Simulation summary

Crystal, Space group, experimental value, Functional, Volume per atom [Å³/atom]
CsPbCO3F, P-6m2, "volume = 18.35 Å³/atom (293 K, diffraction)", SevenNet-l3i5 (machine-learned potential), 18.8